Simulation summary

With GLLB-SC, we obtain for α-GeTe ((0001)-plane biaxial strain: +2%) a harmonic average of the effective mass of holes over crystal directions of 0.254 m_e. In the lab, GeTe (R3m) shows a hole mass of 0.3 m_e (2e+20 carriers per cm³, density-of-states).

With PBE, we obtain for tetragonal ordered Cd0.5Zn0.5Se [P-4m2] a harmonic average of the effective mass of holes over crystal directions of 0.191 m_e.

With LDA, we obtain for rhombohedral ordered Mg0.5Zn0.5Se [R3m] a harmonic average of the effective mass of holes over crystal directions of 0.300 m_e.

Calculations on zinc-blende BP ((111)-plane biaxial strain: -3%) with GFN1-xTB (tight binding) yield a harmonic average of the effective mass of holes over crystal directions of 0.254 m_e, an E_strained − E_unstrained of 29.83 meV per atom and a half-trace of the in-plane stress tensor (compression negative) of -14.06 GPa.

With optB88-vdW, we obtain for chalcopyrite LiGaTe2 [I-42d] (at 2 GPa) a harmonic average of the effective mass of holes over crystal directions of 0.313 m_e.

Calculations on hexagonal ordered Ge0.5Si0.5C [P-6m2] (-2% uniaxial strain parallel to [1-100]) with r²SCAN+D3(BJ) yield a harmonic average of the effective mass of holes over crystal directions of 0.541 m_e, an E_strained − E_unstrained of 8.839 meV per atom and a uniaxial tensile stress (negative in compression) of -9.002 GPa.

With PBEsol, we obtain for argutite (GeO2) (at 4 GPa) a harmonic average of the effective mass of holes over crystal directions of 1.241 m_e, a shear modulus (VRH average) of 137.1 GPa, an isotropic Young's modulus in the Voigt–Reuss–Hill (VRH) scheme of 348.3 GPa, a C11 of 319.1 GPa and a C12 of 201.3 GPa. When GeO2 (P42/mnm) at ambient pressure is measured, the C11 is 337.2 GPa (single crystal, ultrasonics) and the C12 is 188.2 GPa (single crystal, ultrasonics). When GeO2 (rutile structure, P42/mnm) at ambient pressure is measured, the shear modulus is 150.8 GPa (298 K, isotropic average). When GeO2 (tetragonal, P42/mnm) at ambient pressure is measured, the Young's modulus is 378 GPa (isotropic average).

With PBEsol, we obtain for cubic Au2 S1 [Pn-3m] (at 1 GPa) a harmonic average of the effective mass of holes over crystal directions of 0.387 m_e.

With GLLB-SC, we obtain for rock-salt RbI [Fm-3m] a harmonic average of the effective mass of holes over crystal directions of 1.301 m_e.

With PBE, we obtain for tetragonal B2 Ga1 N2 P1 [I-4m2] (lattice fixed to that of AlB2N2P) a harmonic average of the effective mass of holes over crystal directions of 0.334 m_e.

With PBEsol, we obtain for tetragonal ordered K0.5Li0.5Br [P4/mmm] a harmonic average of the effective mass of holes over crystal directions of 1.033 m_e, a shear modulus (VRH average) of 10.52 GPa, an isotropic Young's modulus in the Voigt–Reuss–Hill (VRH) scheme of 26.79 GPa, a Γ-point frequency of the computational cell's topmost phonon branch of 185.1 cm^-1, a polycrystalline Poisson's ratio ν (Hill average) of 0.274 and a longitudinal wave speed c_L in a polycrystal of 3.371 km s⁻¹.

Calculations on tetragonal B1 Ge1 Li1 O4 [I-4] (+1.6% (001) biaxial strain, out-of-plane dimension fixed) with PBEsol (remark: doubtful) yield a harmonic average of the effective mass of holes over crystal directions of 4.432 m_e.

With RPBE, we obtain for B1 BaS a harmonic average of the effective mass of holes over crystal directions of 0.621 m_e.

Calculations on tetragonal Br4 K2 Pd1 [P4/mmm] with SCAN (remark: doubtful) yield a harmonic average of the effective mass of holes over crystal directions of 3.356 m_e.

With GLLB-SC, we obtain for NaCl-type CaS ((001)-plane biaxial strain: +1.5%) a harmonic average of the effective mass of holes over crystal directions of 0.608 m_e.

With PBEsol, we obtain for trigonal In1 N3 Sc1 Y1 [P3m1] (remark: doubtful) a harmonic average of the effective mass of holes over crystal directions of 0.414 m_e.